Computed values

formula & space group & functional & computed band gap [eV] & measured \\
\hline
AlFe$_{3}$Ti$_{2}$ & P6$_{3}$/mmc & r2SCAN & 0.00 & - \\
BaBe$_{4}$F$_{16}$Sr$_{3}$ & P$\bar{4}$ & HSE06 & 9.95 & - \\
yttrium metaborate & P2$_{1}$ & HSE06 & 7.01 & - \\
Ba3SrTh4O12 & R3c & HSE06 & 5.17 & - \\
B$_{4}$CsO$_{6}$ & Pbam & r2SCAN & 3.44 & - \\
HfO$_{8}$Sn$_{3}$ & Pmmm & DD-r2SCANH with spin-orbit coupling & 4.29 & - \\
Hg$_{2}$Nb$_{2}$O$_{7}$ & C2/c & r2SCAN & 2.76 & Hg2Nb2O7 (Fd-3m): band gap = 1.8 eV \\
Ba$_{4}$O$_{11}$Sc$_{2}$Ti$_{2}$ & P4/mmm & HSE06 & 2.45 & - \\
Ca3Sn2O7 & Amm2 & HSE06 & 3.99 & - \\
BaInLaO$_{5}$Sr & Pnma & HSE06 & 4.03 & - \\
Mo5O2S8 & Cmcm & HSE06 & 1.58 & - \\
Mg2SiO4 & Fd-3m & HSE06 & 6.99 & Mg2SiO4 (Pnma): optical gap = 8.4 eV (optical absorption and reflectivity) \\